Calculated properties

compound; symmetry; case; method; remark; result; experiment
trigonal Ge4TeSe3; P3m1, no. 156; -; HSE06; -; computed E_g^dir 0.24 eV; -
monoclinic IrTeCl; C2/m, no. 12; -; HSE06; -; computed E_g^dir 1.79 eV; -
hexagonal SrO2; P6_3/mmc, no. 194; -; r2SCAN; -; "density ρ 3.99 g cm⁻³; cohesive energy 4.50 eV per atom"; SrO2 (I4/mmm): density 4.78 g/cm³
hexagonal PbF2; P-62m, no. 189; -; HSE06; -; computed E_g^dir 4.45 eV; PbF2 (cubic, Fm-3m): band gap 5.0 eV
monoclinic KSi2N3; C2/c, no. 15; -; r2SCAN; -; V/N 12.2 Å³ per atom; -
tetragonal Ce2MgGe2; P4/mbm, no. 127; -; r2SCAN; the magnetic order is undecided; net spin moment 0.42 μB per atom; -
hexagonal NaCuSe; P6_3/mmc, no. 194; -; HSE06; -; "computed E_g^dir 1.11 eV; density ρ 4.52 g cm⁻³; energy relative to the most stable decomposition products -24 meV per atom"; -
CoHfN; P4/nmm; -; r2SCAN; -; ΔH_f -1.26 eV per atom; -
monoclinic LiAc2TaO6; P2_1/c, no. 14; -; r2SCAN; -; "density ρ 9.10 g cm⁻³; energy relative to the most stable decomposition products -28 meV per atom; cohesive energy 6.75 eV per atom"; -
Y2IrHg; Fm-3m; -; PBE; -; "density ρ 10.45 g cm⁻³; energy relative to the most stable decomposition products 36 meV per atom; cohesive energy 4.59 eV per atom; N(E_F) 0.61 per eV per atom"; -
tetragonal TlAgTe2; I-4m2, no. 119; -; PBE; -; computed band gap 0.00 eV; TlAgTe2 (phase not stated): band gap 0.6 eV
tetragonal Sr2ZnN2; I4/mmm, no. 139; -; HSE06; -; computed band gap 1.67 eV; -
tetragonal NbB2; I4_1/amd, no. 141; -; PBE; -; ΔH_f -0.71 eV per atom; NbB2 (P6/mmm): formation enthalpy -60 kcal/mol (298 K)
TeS2; Pbca; -; r²SCAN+D4; -; V/N 29.0 Å³ per atom; -
rhombohedral Sr2FeTiO6; R-3m, no. 166; -; r²SCAN+U; -; computed E_g^dir 1.01 eV; -
cubic Zn2Ti3O8; P4_332, no. 212; -; r²SCANh; -; computed band gap 4.11 eV; -
triclinic Os2SbAsTe2; P-1, no. 2; -; r2SCAN; -; computed band gap 1.08 eV; -
monoclinic Hf2FeSi2; C2/m, no. 12; -; r2SCAN; -; net spin moment 0.00 μB per atom; -
β-CaAlF5; -; -; r2SCAN; -; computed E_g^dir 8.22 eV; -
rhombohedral NaCdF3; R3c, no. 161; -; r2SCAN; -; "density ρ 4.50 g cm⁻³; energy relative to the most stable decomposition products 20 meV per atom; cohesive energy 3.61 eV per atom"; -
tetragonal KNb4O6; P4/mmm, no. 123; -; PBE; -; V/N 13.1 Å³ per atom; volume 12.86 Å³/atom (diffraction)
monoclinic Ni2CoAlS4; Cm, no. 8; -; r2SCAN; -; "largest local moment 2.18 Bohr magnetons; saturation magnetic polarisation J_s 0.00 T"; -
hexagonal Ba3AgSi5; P-62m, no. 189; -; r2SCAN; -; V/N 26.1 Å³ per atom; -
rhombohedral LaTi(BO3)2; R-3, no. 148; -; r2SCAN; -; "largest local moment 0.71 Bohr magnetons; saturation magnetic polarisation J_s 0.10 T; energy of the lowest non-ferromagnetic order relative to the ferromagnetic state 0.0 meV per magnetic atom"; -
tetragonal Sr2CrTaO6; I4/m, no. 87; -; PBE; -; V/N 12.5 Å³ per atom; -
hexagonal La3RhAu5; P-62m, no. 189; -; r2SCAN; -; ΔH_f -0.82 eV per atom; -
rhombohedral SrMg(CO3)2; R-3, no. 148; -; AFQMC on cohesion (against r²SCAN); -; AFQMC correction to the cohesive energy -0.08 eV per atom; -
tetragonal CdZnSi2As4; I-42m, no. 121; -; PBE; -; V/N 23.5 Å³ per atom; -
orthorhombic TiFeSi; Ima2, no. 46; nonmagnetic calculation; r2SCAN; -; bulk modulus B_0 205 GPa; -
monoclinic RbUO3Cl; P2_1/m, no. 11; -; r²SCAN+rVV10; -; "shear modulus G 19 GPa; Young's modulus 48 GPa"; -
monoclinic K2OsBr6; P2_1/c, no. 14; -; r²SCAN+rVV10; -; "density ρ 4.65 g cm⁻³; energy relative to the most stable decomposition products -38 meV per atom; cohesive energy 3.20 eV per atom"; -
cubic LiPd2Cd; Fm-3m, no. 225; -; r2SCAN; -; "shear modulus G 30 GPa; Young's modulus 83 GPa"; -